First-principles data

Formula & Symmetry & System & Functional & Remark & Result & experimental value \\
\hline
InZn$_2$Ba$_2$ & C2/c & - & PET-OMAD-S (machine-learned potential) & - & V/N 29.5 Å³/atom & - \\
NiFe$_2$Mn & P4/mmm & ε$_{biax}$ = +0.8% in the (001) plane & DFT-r2SCAN & - & mean density of states in a window of roughly ±0.2 eV centred on E$_F$ 0.646 states/eV per atom; ⟨v$_F$⟩ 3.451 10⁵ m/s; DOS spin polarization near E$_F$ -54.40 %; highest spin magnetic moment among all atomic sites 3.494 μ_B & - \\
Ti$_3$SbO$_2$ & P$\bar{3}$m1 & - & r2SCAN+rVV10 & - & mean density of states in a window of roughly ±0.2 eV centred on E$_F$ 0.778 states/eV per atom & - \\
SnCdAg$_2$Se$_4$ & Ama2 & - & DFT-HSE06 & doubtful: it includes the strain energy of another functional's geometry & E$_{form}$ -0.34 eV per atom & SnCdAg2Se4 (orthorhombic, Cmc21): formation enthalpy = -300.8 kJ/mol (298 K, EMF) \\
ZrTlAg$_3$S$_4$ & P$\bar{4}$3m & - & SevenNet-l3i5 (machine-learned potential) & - & V/N 28.5 Å³/atom & - \\
GaPd$_2$Mn & Fm$\bar{3}$m & - & LDA (VWN) & - & net magnetic moment μ 1.00 μB/atom & - \\
BaCu2Al & R-3m & - & DFT-HSE06 & - & E$_{form}$ -0.22 eV per atom & - \\
PbPu & Cmmm & - & DFT-HSE06 & - & V/N 28.9 Å³/atom & - \\
NiMg$_4$STe$_4$ & I$\bar{4}$ & - & PBEsol+DMFT & - & computed energy band gap 0.00 eV & - \\
Sn$_3$NiSr & I4mm & - & optB88-vdW & - & mean density of states in a window of roughly ±0.2 eV centred on E$_F$ 0.350 states/eV per atom & - \\
Zn$_4$FeZr$_5$ & P4/mmm & - & SevenNet-l3i5 (machine-learned potential) & doubtful: it relaxed to a cell whose proportions differ from the given one's by over 8% & lowest q = 0 optical phonon frequency ν$_{opt}$ (minus sign if imaginary) 22.64 1/cm & - \\
Co$_3$Mn & P6$_3$/mmc & ε$_{biax}$ = +2% in the (0001) plane & DFT-r2SCAN & - & mean density of states in a window of roughly ±0.2 eV centred on E$_F$ 0.964 states/eV per atom; DOS spin polarization near E$_F$ -70.27 %; highest spin magnetic moment among all atomic sites 3.547 μ_B & unstrained Co0.75Mn0.25 (alloy, Fm-3m): ordered moment = 0.6 μB (for Co, average moment) \\